compound & symmetry & system & method & theoretical E$_{g}$^dir [eV] & expt. \\
\hline
Cs$_{2}$Rb$_{2}$HgBi$_{2}$ & R$\bar{3}$m, rhombohedral & - & LDA & 0.424 & - \\
SnGeSSe & P2$_{1}$/m, monoclinic & two-dimensional structure, 1-layer-thick film & HSE06@PBE & 1.820 & - \\
UB2O6 & C2 & sheet, 3 layers & LDA+U+SOC & 3.331 & - \\
TlZnCl$_{3}$(001) surface & C2/m, monoclinic & film thickness 4.9 Å & vdW-DF3-opt1 & 4.282 & - \\
FrYO$_{2}$(11$\bar{2}$0) surface & P6$_{3}$/mmc, hexagonal & film thickness 8.9 Å & HISS & 2.937 & - \\
BeHgS$_{2}$(110) surface & I$\bar{4}$2d, tetragonal & film thickness 5.8 Å & HSE06 & 3.299 & - \\
scheelite scandium vanadate(001) surface & - & film thickness 13.2 Å & HSE06 & 4.097 & bulk ScVO4 (I41/amd): optical gap = 3.49 eV (77 K, lowest band of the luminescence excitation spectrum) \\
MgS2 & R-3m & (11-20) surface, 9.8 Å film & PBEsol & 1.268 & - \\